DFT results

B3LYP gives Cu3VS3Se (R3m) (-0.75% uniaxial strain along [11-20]) a calculated band gap of 2.25 eV. HSE06 predicts that BaCa3Se4 (Cmmm, No. 65) (in the unit cell of BaCa3S4) has a calculated band gap of 2.53 eV. r2SCAN+D3(BJ) gives MgAl2Se4 (R-3m, No. 166) a density of 3.937 g/cm³, a mean distance to the nearest neighbour of 2.386 Å, a lattice constant a of 3.864 Å, a lattice constant c of 38.57 Å and a shortest distance from Al to another atom of 2.281 Å. GGA-PBEsol predicts that stannite CuMn2InSe4 has a lowest optical phonon at the zone centre (negative if imaginary) of 54.43 cm⁻¹. SCAN gives IrPtCuAl (F-43m) a volume of 13.0 Å³/atom. HSE06 gives In2AlBAs4 (Amm2, No. 38) (4 GPa) a calculated band gap of 0.33 eV. GGA-PBEsol predicts that NaGaGeSe2S2 (C2, No. 5) has a static dielectric constant of 9.1. HSE12s gives Ba5In (P4/mmm, No. 123) a calculated band gap of 0.00 eV. SCAN predicts that ScNbW4 (F-43m, No. 216) (in the unit cell of ScZrW4) has a density of states within about 0.2 eV of the Fermi level of 0.382 states/eV per atom. OFR2 gives V4SnN2O (P-6m2, No. 187) a volume of 11.0 Å³/atom. GGA-PBEsol predicts that In2Al3As5 (R3m, No. 160) has an elastic constant C13 of 35.63 GPa, an elastic constant C33 of 125.0 GPa, an elastic constant C44 of 29.30 GPa, a Poisson's ratio (Hill average) of 0.280, a Vickers hardness (empirical estimate) of 5.049 GPa and a longitudinal speed of sound in a polycrystal of 4.888 km/s. PET-MAD-S 1.6 (machine-learned potential) gives L12 TaCo3 (Pm-3m, No. 221) (biaxial ε_∥ = +0.8%, (111) plane) (remark: without LO-TO splitting) a highest zone-center phonon of 259 cm-1. HSE06 predicts that Li2InGaO4 (I-4) has a calculated band gap of 3.94 eV. rVV10 gives TaHfS3Se (P3m1, No. 156) a bulk modulus of 42 GPa. GGA-PBEsol predicts that CsKMnF2Cl4 (I-4m2, No. 119) has a highest zone-centre vibration of the computed cell of 621.2 cm⁻¹ and a largest spin moment on one atom of 2.518 μB. AM05 gives Ta5VC3 (P3m1, No. 156) a density of states within about 0.2 eV of the Fermi level of 0.282 states/eV per atom. BEEF-vdW gives CaAg3Si2 (P6/mmm, No. 191) (remark: doubtful: it includes the strain energy of another functional's geometry) a formation energy of 0.07 eV/atom. HSE06 gives Hf2Cr3Mn (R-3m, No. 166) a density of states within about 0.2 eV of the Fermi level of 0.396 states/eV per atom. r²SCAN gives B8 barium monoxide a volume of 20.5 Å³/atom. GGA-PBEsol predicts that Ni5Al (Cmmm, No. 65) (uniaxially strained by -1.5% along [001]) has a volume of 10.7 Å³/atom. GGA-PBEsol gives InGa4AsBi4 (R3m) a volume of 31.0 Å³/atom. MACE-MPA-0 (machine-learned potential) predicts that IrNi4Zn5 (P4/mmm, No. 123) has a bulk modulus of 150 GPa. BEEF-vdW predicts that YPdZn2Al (Imm2) has a volume of 18.8 Å³/atom. GGA-PBEsol gives Cu2Ag2Zn (I4/mmm, No. 139) (remark: without LO-TO splitting) a highest zone-center phonon of 216 cm-1. MS2 predicts that half-Heusler TiRhSb has a formation energy of -0.88 eV/atom. PET-OMAD-S (machine-learned potential) gives Li4BaN2 (I41/amd) (remark: without LO-TO splitting) a highest zone-center phonon of 676 cm-1. GGA-PBEsol predicts that Ti2HgI3Br (Cm, No. 8) has a volume of 30.8 Å³/atom. r²SCAN gives BaCaMo4O8 (Amm2, No. 38) (uniaxially strained by +1.2% along [001]) a volume of 11.9 Å³/atom. GGA-PBEsol gives Ta2PtAg3 (R-3m, No. 166) a density of states within about 0.2 eV of the Fermi level of 1.275 states/eV per atom, a shear modulus (Hill average) of 59.61 GPa, a Young's modulus (Hill average) of 161.3 GPa, an elastic constant C11 of 269.8 GPa, an elastic constant C12 of 171.1 GPa and an elastic constant C13 of 133.0 GPa. MACE-MPA-0 (machine-learned potential) gives AlB2-type zirconium diboride (biaxial ε_∥ = -1%, (10-10) plane) a volume of 10.3 Å³/atom. Experimentally, unstrained ZrB2 (P6/mmm) has a volume of 10.18 Å³/atom (diffraction). r2SCAN+D3(BJ) gives indium niobate (InNbO4) (Pnc2, No. 30) (biaxial ε_∥ = -2.4%, (001) plane) an energy relative to the unstrained cell of 13.10 meV/atom and a mean in-plane stress, positive in tension of -7.223 GPa. GGA-PBEsol predicts that Ti6GaSn2 (P-62m, No. 189) has a volume of 17.7 Å³/atom.